Calculated properties

## GaAl2N3 in Cm, #8, neutral oxygen interstitial (O_i), 36-atom supercell
PBE0@PBE results
computed largest Eg near the Fermi energy: 5.372 eV
computed gap between the highest occupied and lowest unoccupied levels: 5.372 eV
observed: GaAl2N3 (alloy, P63mc): band gap = 4.87 eV (film, optical transmittance and reflectance)

## Li4SiGeO6 in Cm, #8
LDA results
formation enthalpy: -2.48 eV atom⁻¹

## CdZnTe2 in P3m1
PBE+D3(BJ) results
computed lowest direct band-gap energy E_dir: 0.809 eV

## InGaSSe in R3m, #160, atomically thin sheet, 1-layer
PBE+D3(BJ) results
cleavage energy: 0.30 J m⁻²

## 6H-germanium carbide in P6_3mc, #186, neutral germanium interstitial (Ge_i), 36-atom supercell
PBE results
max. displacement of host atoms: 2.225 Å

## GeSi2N4 in R3m, #160
RPBE results
computed largest Eg near the Fermi energy: 2.608 eV
computed gap between the highest occupied and lowest unoccupied levels: 2.608 eV

## SnGeSi6O16 in C2, #5, neutral oxygen-site vacancy (V_O) (site 2 of 8), 24-atom host supercell, chemical potentials taken from the elemental phases
PBEsol results
defect formation enthalpy ΔHf: 5.01 eV

## Mg2AsI in R3m, #160, (11-20) face, slab thickness = 8.8 Å
LDA results
E_vac − E_VBM: 5.28 eV

## Bi4SSe5 in C2/m, sheet, 2 layers
PET-OMat-S+D3(BJ) (machine-learned potential) results
cleavage energy: 0.35 J m⁻²

## MoSeTe in P-6m2, #187, antimony replacing tellurium (Sb_Te), substituted fraction x = 1/8
optB88-vdW results
remark: doubtful: it includes the strain energy of another functional's geometry
substitution energy E_sub: 1.03 eV

## Pt2GeSi, (001) film, about 7 Å thick (on the ordered crystal's own axes), with V for the outermost Ge
PBEsol results
WF: 4.65 eV

## rhombohedral tungsten disulfide, atomically thin sheet, 2-layer stack
LDA results
remark: doubtful
E_vac − E_VBM: 5.44 eV
observed: WS2 (R3m): ionisation energy = 5.74 eV (film, 1 layer)

## Zr4O4TeS3 in R3, #146
PBE results
longitudinal acoustic velocity (polycrystalline average): 5.737 km/s
aggregate shear-wave velocity VS: 2.894 km/s
θD from elastic constants: 379.0 K

## rhombohedral aluminum carbide, neutral aluminum-site vacancy (V_Al) (site 2 of 2), 28-atom supercell
LDA results
mean outward relaxation of the nearest neighbours around the defect: 0.158 Å
max. displacement of host atoms: 0.296 Å

## Ga6Te3SeS2, atomically thin sheet
PBEsol results
average nearest-neighbor distance: 2.478 Å
vertical distance between the top and bottom atoms: 4.926 Å
a: 6.676 Å
average distance between Se and its 3 nearest neighbours: 2.529 Å
average distance between S and its 3 nearest neighbours: 2.411 Å

## ordered Ta0.5Nb0.5Te4 in P422, #89
PBE results
Voigt–Reuss–Hill shear modulus: 20.27 GPa
isotropic Young's modulus in the Voigt–Reuss–Hill (VRH) scheme: 50.40 GPa
largest normal-mode wavenumber at the simulation cell's Brillouin-zone center: 211.4 cm-1
νH: 0.243
longitudinal acoustic velocity (polycrystalline average): 2.909 km/s
aggregate shear-wave velocity VS: 1.694 km/s

## ordered In0.5Ga0.5Bi in P3m1, #156
PET-OMAD-S (machine-learned potential) results
formation enthalpy: 0.07 eV atom⁻¹

## ordered Ga0.25Al0.75As in P-3m1, #164, (11-20) face, slab thickness = 3.7 Å
r2SCAN results
DOS near EF (about ±0.2 eV): 0.308 states/eV per atom

## Sc2InGaO6 in R3, #146, lead replacing gallium (Pb_Ga), substituted fraction x = 1/4
PBE results
total spin magnetic moment of the cell: 1 Bohr magnetons
maximum atom-resolved spin moment: 0.241 Bohr magnetons

## Ti3CN2 in P2_1/m, #11, (100) face, slab thickness = 15.7 Å
LDA results
DOS near EF (about ±0.2 eV): 0.416 states/eV per atom

## Ni9Al2Ge in P-3m1, (0001) surface, 12.2 Å film
r2SCAN results
remark: doubtful: it includes the strain energy of another functional's geometry
E_surf: 2.17 J m⁻²

## Cd4As2S in P3m1, #156
PBEsol results
DOS near EF (about ±0.2 eV): 0.089 states/eV per atom

## GaAl4PSb4 in R3m, #160, (11-20) face, slab thickness = 8.5 Å
PBEsol results
average nearest-neighbor distance: 2.562 Å
vertical distance between the film's topmost and bottommost nuclei: 7.242 Å
shortest interatomic distance: 2.326 Å

## Sc4InN5 in C2/m, (100) surface, 13.8 Å film
r2SCAN results
E_surf: 3.44 J m⁻²

## SiTe2, In substituting for Si in a sheet, 25% In
PBE results
remark: doubtful
WF: 4.96 eV

## Si2CGe in P3m1, #156
PBEsol+D3(BJ) results
DOS near EF (about ±0.2 eV): 0.239 states/eV per atom

## PtPdSi2 in P2_1/m, #11
PBEsol results
DOS near EF (about ±0.4 eV): 0.263 states/eV per atom

## Cs4Pb2SnGeI12 in Pm, #6
PBE results
computed E_gap: 2.00 eV

## HfPdSi in Pnma, (001) surface, 3.8 Å film
PBE results
WF: 3.55 eV

## CrFe2 in Fmmm, #69, (001) face, slab thickness = 17.8 Å
MEAM (force field) results
remark: not the ground state
E_surf: 2.36 J m⁻²

## ordered Sc0.5In0.5N in R-3m, #166, (11-20) face, slab thickness = 9.8 Å
PBEsol results
E_surf: 2.16 J m⁻²

## LiCoF4 in P2_1/c, #14, (010) face, slab thickness = 9.6 Å
WC results
remark: not the ground state
magnetization M: 0.67 μB/atom